First-principles data

Mg4La2AuAg (space group Amm2), (110) surface, 6.0 Å film
functional: WC
work function: 2.95 eV

PtNi6Zn2 (space group No. 12), (100) slab, 15.1 Å thick
functional: MACE-MPA-0 (machine-learned potential)
surface energy: 2.02 J/m2

Mg2Hg2Se3S (space group Pm)
functional: r²SCAN
bulk modulus: 52 GPa

AuAg (space group No. 51)
functional: r²SCAN
energy of formation: -0.07 eV/atom
experimental value: Ag0.5Au0.5 (alloy, Fm-3m): formation enthalpy -0.95 kcal/mol (solid solution)

Nb2Mo2S7Se (space group No. 8)
functional: rev-vdW-DF2
density of states within about 0.4 eV of the Fermi level: 0.536 states/eV per atom

Zr4TaNb3N8 (space group No. 38), substitutional C impurity at the N site (next to 3 Nb, 1 Ta and 2 Zr), substituted fraction x = 1/16
functional: r²SCAN
density of states within about 0.4 eV of the Fermi level: 0.391 states/eV per atom

AgAu2InSb2 (space group No. 115)
functional: GAM
density of states within about 0.4 eV of the Fermi level: 0.371 states/eV per atom

Cs2K2HgSb2 (space group No. 166), (11-20) slab, 12.2 Å thick
functional: LDA
remark: doubtful: it includes the strain energy of another functional's geometry
surface energy: 0.29 J/m2

ordered inverse spinel zinc orthotitanate, substitutional Sn impurity at the Zn site (6-fold site), substituted fraction x = 1/8
functional: DD-RSH-CAM
remark: doubtful: a hybrid seldom loses a moment, so this one has probably kept a false state from its start
calculated widest gap near the Fermi level: 2.518 eV
calculated gap between filled and empty levels: 2.518 eV
net spin moment of the cell: 0.000 μB
largest spin moment on one atom: 0.774 μB
experimental value: undoped Zn2TiO4 (cubic inverse spinel, Fd-3m): optical gap 3.44 eV (direct Tauc plot, phase assigned within multiphase powder, diffuse reflectance Tauc plot)

BaSrAgSbO6 (space group No. 82)
functional: MACE-MPA-0 (machine-learned potential)
volume: 14.9 Å³/atom

Ca3Au9Sn2 (space group No. 12)
functional: PBEsol
remark: doubtful: it relaxed to a cell whose proportions differ from the given one's by over 8%; without LO-TO splitting
top optical phonon: 176 cm-1

Zn4CdS4Se (space group No. 82)
functional: Stillinger-Weber (force field)
shear modulus (Hill average): 32.33 GPa
Young's modulus (Hill average): 84.90 GPa
elastic constant C11: 114.8 GPa
elastic constant C12: 52.99 GPa
elastic constant C13: 58.81 GPa
elastic constant C33: 110.3 GPa

Co7Cu (space group No. 44), (100) slab, 6.1 Å thick
functional: PBEsol
density of states within about 0.2 eV of the Fermi level: 1.069 states/eV per atom
spin polarisation near the Fermi level: -71.87 %
largest spin moment on one atom: 1.910 μB

Mg4In3Ga2 (space group No. 12), (100) slab, 9.2 Å thick
functional: MS-B86bl
remark: doubtful: it includes the strain energy of another functional's geometry
surface energy: 0.61 J/m2

NbMo11Al4 (space group I-42m), neutral Nb-on-Mo antisite (site 1 of 3), 32-atom cell
functional: r²SCAN
mean outward shift of the defect site's first shell of neighbours: 0.012 Å
largest shift of a host atom: 0.018 Å

ZrAgCu (space group No. 187), neutral C interstitial, 36-atom host supercell
functional: PBEsol
density of states within about 0.4 eV of the Fermi level: 0.582 states/eV per atom

Zr2VPdN (space group No. 123), substitutional C impurity at the N site, substituted fraction x = 1/6
functional: PET-OMat-S (machine-learned potential)
substitution energy: 2.06 eV

Ba3Pb5 (space group No. 63), substitutional Ga impurity at the Pb site (11-fold site), substituted fraction x = 1/20
functional: r²SCAN
density of states within about 0.4 eV of the Fermi level: 0.460 states/eV per atom

Mg2HgHf3Ti3Ag3 (space group No. 35)
functional: MACE-MPA-0 (machine-learned potential)
transverse speed of sound in a polycrystal: 2.045 km/s
elastic Debye temperature: 252.2 K

RbK2Bi (space group No. 187), (11-20) slab, 6.2 Å thick
functional: PBEsol
electron affinity: 2.00 eV

Ra2ZrSnO6 (space group No. 225), substitutional Rb impurity at the Ra site, substituted fraction x = 1/8
functional: RS-DDH
calculated widest gap near the Fermi level: 4.721 eV
largest spin moment on one atom: 0.044 μB

NbNiTe5 (space group Cmcm)
functional: rVV10
volume: 27.6 Å³/atom

ZnIn2VO6 (space group No. 1), substitutional F impurity at the O site (site 3 of 6), substituted fraction x = 1/18
functional: PBEsol
net spin moment of the cell: 3.944 μB
largest spin moment on one atom: 1.157 μB

FePt2Ni9 (space group P4/mmm)
functional: r²SCAN
lattice constant a: 3.594 Å
lattice constant c: 10.73 Å

Ge2C3 (space group No. 8)
functional: optB86b-vdW
remark: doubtful: it includes the strain energy of another functional's geometry
energy of formation: 0.61 eV/atom

LSO (space group No. 14), substitutional S impurity at the O site (site 2 of 5), substituted fraction x = 1/20
functional: HLE16
calculated widest gap near the Fermi level: 5.764 eV
calculated gap between filled and empty levels: 5.764 eV
experimental value: undoped Lu2SiO5 (C2/c): optical gap 6.6 eV (8 K)

Co8Fe4Si3Ge (space group No. 123)
functional: MS-PBEl
net moment: 1.42 μB/atom

GaSnBi, thin film exposing the (110) face, roughly 12 angstroms thick
functional: optPBE-vdW
work function: 4.15 eV

FePSe (space group No. 14), (001) slab, 10.6 Å thick
functional: r²SCAN
mean distance to the nearest neighbour: 2.209 Å
distance between the film's outermost nuclei: 8.950 Å
shortest distance between two atoms: 2.115 Å

ZrNi2Si2 (space group No. 139), substitutional Hf impurity at the Zr site, substituted fraction x = 1/5
functional: AM05
density of states within about 0.4 eV of the Fermi level: 0.599 states/eV per atom

Zr5Ir3 (space group No. 193), substitutional Ti impurity at the Zr site (8-fold site), substituted fraction x = 1/20
functional: r²SCAN+SOC
substitution energy: -0.21 eV

In8Te4Se3S (space group No. 156), substitutional Br impurity at the Te site (site 1 of 4), substituted fraction x = 1/12
functional: r²SCAN+D3(BJ)
lattice constant a: 4.164 Å
lattice constant c: 34.43 Å
mean distance from the doped site to its 3 nearest neighbours: 2.840 Å
change in volume per atom: 0.272 %